Calculated properties

When LiZnAs in P4/nmm is calculated with GGA-PBEsol, the cell volume per atom is 16.9 Å3/atom.

When NbVF$_6$ in I4/mmm, No. 139 (+1% strain applied along the [110] axis) is calculated with rMS-RPBEl, the net magnetic moment μ is 0.00 Bohr magnetons per atom.

When LaRh$_2$SiAs in I4mm, No. 107 is calculated with PET-OMAD-S (machine-learned potential), the polycrystalline shear modulus in the Voigt-Reuss-Hill approximation is 70.15 GPa, the polycrystalline Young's modulus (Hill) is 179.1 GPa, the elastic tensor component C$_{11}$ is 215.4 GPa, the elastic tensor component C$_{12}$ is 102.8 GPa, the elastic tensor component C$_{13}$ is 93.88 GPa and the elastic tensor component C$_{33}$ is 194.5 GPa.

We ran LDA on BaMg$_2$AgAl in I4mm, No. 107 and found that its heat of formation is -0.17 eV atom⁻¹.

We ran LDA on Sr$_4$SbBiO in I4mm, No. 107 and found that its heat of formation is -1.80 eV atom⁻¹.

When hcp elemental ruthenium (-2% strain applied along the [1$\bar{1}$00] axis) is calculated with GFN1-xTB (tight binding), the softest optical mode frequency at q = 0 (negative if unstable) is 154.0 1/cm.

When Na$_2$RuI$_6$ in R$\bar{3}$, No. 148 is calculated with HISS, the calculated bandgap energy is 1.43 eV.

When strontium scandate (SrSc$_2$O$_4$) in Cmcm, No. 63 is calculated with r²SCAN, the softest optical mode frequency at q = 0 (negative if unstable) is 97.24 1/cm, the κ$_l$,avg (300 K) is 8.745 W m-1 K-1 and the isotropic average of the lattice thermal conductivity tensor at 300 K in the absence of isotopic disorder is 8.769 W m-1 K-1.

We ran GGA-PBEsol on magnesite (magnesium carbonate) (-1.5% (0001) biaxial strain) and found that its softest optical mode frequency at q = 0 (negative if unstable) is 211.9 1/cm.

When Ca$_5$AsP$_7$ in Cm, No. 8 is calculated with PET-OMAD-S+D3(BJ) (machine-learned potential), the cell volume per atom is 21.1 Å3/atom.

When ordered Sr$_{0.5}$Ca$_{0.5}$O in R$\bar{3}$m, No. 166 is calculated with GGA-PBEsol, the cell volume per atom is 15.2 Å3/atom.

When Ca$_2$Bi$_2$AlBO$_8$ in Cm, No. 8 is calculated with r2SCAN-L (remark: doubtful), the directionally averaged hole effective mass (harmonic mean) is 3.040 m₀.

In the lab, K2ThCu2S4 (C2/m) at ambient pressure shows an optical gap of 2.17 eV (at an unstated temperature, by optical spectroscopy). When K$_2$ThCu$_2$S$_4$ in C2/m, No. 12 (P = 1.5 GPa) is calculated with HISS, the calculated direct band gap is 2.310 eV.

When Ag$_4$Sn in C2/m, No. 12 is calculated with PET-MAD-S 1.6 (machine-learned potential) (remark: doubtful; without LO-TO splitting), the ω$_{max}$(Γ) is 130 1/cm.

We ran vdW-DF3-opt2 on CaTiGa in P4/nmm and found that its density of electronic states g(E) within roughly 0.2 eV on either side of the Fermi level is 0.838 states/eV per atom.

When B$_2$NP in P3m1, No. 156 (+2% (10$\bar{1}$0) biaxial strain) is calculated with GGA-PBEsol, the cell volume per atom is 9.0 Å3/atom.

We ran HSE06 on AlB2-type ZrB2 in P6/mmm (+4.5% shear strain between [11-20] and [1-100]) and found that its density of electronic states g(E) within roughly 0.2 eV on either side of the Fermi level is 0.082 states/eV per atom, its E$_{strain}$ is 18.06 meV per atom and its shearing stress (τ) is 12.66 GPa.

When V$_3$Pd in Pm$\bar{3}$n, No. 223 (keeping the V$_3$Ni lattice) is calculated with BEEF-vdW, the density of electronic states g(E) within roughly 0.2 eV on either side of the Fermi level is 1.579 states/eV per atom.

We ran r2SCAN+D3(BJ) on Br$_3$F in Cmc2$_1$, No. 36 and found that its cell volume per atom is 27.7 Å3/atom.

When YScAl2O6 in R-3 is calculated with RPA@r2SCAN, the heat of formation is -3.48 eV atom⁻¹.

We ran rSCAN on B$_3$N$_2$P in I$\bar{4}$m2, No. 119 (remark: doubtful) and found that its directionally averaged hole effective mass (harmonic mean) is 0.282 m₀.

When GaSe (P-6m2) is measured, the thermal conductivity is 16.2 W/(m K) (single crystal, in the basal plane, 300 K, read from curves of Guseinov & Rasulov 1966) and the thermal conductivity is 2 W/(m K) (single crystal, along c, 300 K, read from curves of Guseinov & Rasulov 1966). When GaSe (phase not stated) is measured, the thermal conductivity is 9 W/(m K) (in the basal plane). We ran PET-OMat-S+D3(BJ) (machine-learned potential) on beta-GaSe in P63/mmc and found that its κ$_l$,avg (300 K) is 14.52 W m-1 K-1, its phonon thermal conductivity κ$_{ph}$ in the plane normal to c at 300 K is 20.83 W m-1 K-1, its c-axis lattice thermal conductivity at 300 K is 1.901 W m-1 K-1 and its isotropic average of the lattice thermal conductivity tensor at 300 K in the absence of isotopic disorder is 15.18 W m-1 K-1.

When CaRu$_2$As$_2$ in I4/mmm, No. 139 is calculated with LDA (remark: doubtful: it includes the strain energy of another functional's geometry), the heat of formation is -0.65 eV atom⁻¹.

We ran GGA-PBEsol on Ta$_2$W$_3$N$_5$ in P$\bar{6}$m2, No. 187 and found that its density of electronic states g(E) within roughly 0.2 eV on either side of the Fermi level is 0.382 states/eV per atom, its polycrystalline shear modulus in the Voigt-Reuss-Hill approximation is 203.6 GPa, its polycrystalline Young's modulus (Hill) is 519.5 GPa, its elastic tensor component C$_{11}$ is 675.7 GPa, its elastic tensor component C$_{12}$ is 185.9 GPa and its elastic tensor component C$_{13}$ is 254.3 GPa.

When B19 WIr is calculated with HSE06, the calculated bandgap energy is 0.00 eV.

We ran LAK on ordered BaMg$_{0.5}$Cd$_{1.5}$Ge$_2$ in C222, No. 21 (+1% (001) biaxial strain) (remark: doubtful) and found that its density of electronic states g(E) within roughly 0.2 eV on either side of the Fermi level is 0.277 states/eV per atom.

We ran GGA-PBEsol on Sn$_3$S$_2$BrCl in Cm, No. 8 (keeping the Pb$_3$S$_2$BrCl lattice) and found that its softest optical mode frequency at q = 0 (negative if unstable) is 22.40 1/cm.

We ran mBEEF on Mo3Cu2 in I4/mmm and found that its heat of formation is 0.26 eV atom⁻¹.

When MgMn$_2$Zn$_4$O$_7$ in R3m, No. 160 is calculated with PBEsol+DMFT (remark: not the ground state), the largest screened d-shell local moment in the paramagnetic phase is 4.805 μB and the max. d-shell μ$_{inst}$ is 4.825 μB.

We ran r²SCAN on Tl2AsPF8 in C2 (remark: doubtful: two programs disagree under PBEsol) and found that its unit-cell edge length c is 8.249 Å.

We ran Stillinger-Weber (force field) on ordered Zn$_{0.5}$Cd$_{0.5}$Se in Cmmm, No. 65 and found that its highest Γ-point phonon frequency of the simulation cell is 353.2 1/cm and its mixing energy relative to CdSe and ZnSe in the P42/mnm structure is 8.385 meV per atom.

We ran GGA-PBEsol on Ga$_2$AlP$_2$As in P$\bar{3}$m1, No. 164 (P = 1.5 GPa) and found that its density of electronic states g(E) within roughly 0.2 eV on either side of the Fermi level is 0.418 states/eV per atom.